Computed values

Compound	Space group	Case	Method	Remark	Result	experimental value
δ-AuSn	P63/mmc	-	DFT (PBE)	-	atomic volume 23.8 A^3/atom	volume 22.35 Å³/atom (diffraction)
wurtzite BeSe	P63mc	-	GFN1-xTB (tight binding)	-	atomic volume 17.0 A^3/atom	-
TaWO4	P-421m, tetragonal	+3% uniaxial strain along [100], other dimensions held	DFT (PBE)	-	electronic density of states near the Fermi level (within about 0.4 eV) 0.373 states/eV per atom	-
Al4Te2SeS	P3m1, trigonal	at 2 GPa	PBE+D3(BJ)	-	relative volume variation -5.663 %	-
ZrGeN2	P4/mmm	-	DFT (PBEsol)	-	theoretical density 6.734 g cm⁻³; average distance from each atom to its closest neighbor 2.266 Å; unit cell dimension a 3.205 Å; length of lattice vector c 4.606 Å; mean Ge-site bond distance (CN = 6) 2.278 Å	-
AuCu3-type ScPd3	-	-	DFT (LDA)	-	electronic density of states near the Fermi level (within about 0.2 eV) 0.664 states/eV per atom	-
Au3AgIn	P3m1, trigonal	-2% biaxial strain in the (0001) plane	LAK	-	electronic density of states near the Fermi level (within about 0.2 eV) 0.300 states/eV per atom	-
Ta3TiVC5	I4mm, tetragonal	+1.5% uniaxial strain along [001]	DFT (PBE)	-	calculated band-gap energy 0.00 eV	-
RhCu3Al8	C2, monoclinic	-	DFT (r2SCAN)	doubtful: it includes the strain energy of another functional's geometry	enthalpy of formation -0.30 eV atom⁻¹	-
AlZrN2	R-3m	-	DFT (PBEsol)	-	atomic volume 10.1 A^3/atom	-
CdFeMn4O8	F-43m, cubic	-	DFT (r2SCAN)	-	largest atomic spin magnetic moment 3.970 Bohr magnetons	-
Co2PtAl	Pmmm	-1.6% biaxial strain in the (100) plane	DFT (PBEsol)	-	electronic density of states near the Fermi level (within about 0.2 eV) 1.152 states/eV per atom; mean Fermi velocity ⟨v_F⟩ 2.324 10⁵ m/s; spin polarization around the Fermi energy -60.21 %; largest atomic spin magnetic moment 1.117 Bohr magnetons; E_strained − E_unstrained 8.945 meV/atom; mean in-plane stress (negative in compression) -7.338 GPa	-
TiZr2O6	Immm, orthorhombic	at 4 GPa	PET-MAD-S 1.6 (machine-learned potential)	-	atomic volume 10.2 A^3/atom	-
marcasite-type OsP2	-	-	DFT (LDA)	-	atomic volume 14.5 A^3/atom	volume 14.64 Å³/atom (diffraction)
WAs2	C2/m	+3% uniaxial strain along [100]	DFT (PBE)	-	calculated band-gap energy 0.00 eV	-
NaTaO3	R-3, rhombohedral	-	DFT (PBE)	-	electron band mass 2.01 mₑ	-
CdB4Si	Pmmm	-	DFT (PBEsol)	-	calculated band-gap energy 0.00 eV	-
YAl4GaN6	P3m1, trigonal	-	PET-OMAD-S (machine-learned potential)	without LO-TO splitting	top zone-centre optical mode 818 cm⁻¹	-
BaMg2Bi2	P-3m1, trigonal	-	HSE06@PBE	-	calculated band-gap energy 1.17 eV	-
GaTeCl	-	sheet	PBE+D3(BJ)	-	E_vac − E_CBM 4.35 eV	-
Sc2InGaO6	Cm, monoclinic	+2.4% biaxial strain in the (001) plane, other dimensions held	DFT (PBEsol)	doubtful	direction-averaged hole mass m_h (harmonic mean) 1.692 mₑ	-
AlCl3	C2/m, monoclinic	-	PBEsol+D3	-	atomic volume 21.3 A^3/atom	volume 22.09 Å³/atom (diffraction)
Sr2TiRuO6	I4/m, tetragonal	-1% biaxial strain in the (110) plane	SevenNet-0 (machine-learned potential)	-	E_strained − E_unstrained 2.229 meV/atom; mean in-plane stress (negative in compression) -2.935 GPa	-
MgAgN	Pnma, orthorhombic	-	DFT (PBEsol)	-	electronic density of states near the Fermi level (within about 0.4 eV) 0.166 states/eV per atom	-
YSc2N3	Immm, orthorhombic	-	DFT (PBEsol)	-	enthalpy of formation -1.97 eV atom⁻¹	-
CoPdNi2	R3m	-	DFT (PBE)	-	magnetic moment per atom 0.83 μ_B/atom	-
Zn2HfSnO6	R3, rhombohedral	+1.6% biaxial strain in the (11-20) plane, other dimensions held	PBE0@PBE	-	calculated band-gap energy 5.07 eV	-
CrSBr	Pmmn	-	DFT (r2SCAN)	-	direction-averaged hole mass m_h (harmonic mean) 1.057 mₑ; largest atomic spin magnetic moment 2.822 Bohr magnetons	ordered moment 3.09 μB (orthorhombic FeOCl-type, for Cr, 1.8 K, neutron powder diffraction)
Ti4Ni4GeSi3	Pm, monoclinic	-	DFT (r2SCAN)	-	electronic density of states near the Fermi level (within about 0.4 eV) 0.466 states/eV per atom	-
TiSiO4	R-3m	at 8 GPa	DFT (PBE)	-	unit cell dimension a 5.315 Å; length of lattice vector c 28.37 Å; theoretical density 2.009 g cm⁻³; average distance from each atom to its closest neighbor 1.666 Å; min. Ti–1NN distance 1.750 Å; d_max from Ti to its first coordination shell 1.794 Å	-
CdZn3S4	P3m1	-	HSE06@PBE	-	calculated lowest direct band-gap energy E_dir 2.488 eV	Cd0.25Zn0.75S (alloy, P63mc): band gap 3.2 eV (film, optical absorption)
HfZrN2	P-6m2	P-6m2 order with 50% unlike pairs	PET-MAD-S 1.6 (machine-learned potential)	-	E − E(P-6m2 order, 17% unlike pairs) -8.542 meV/atom	-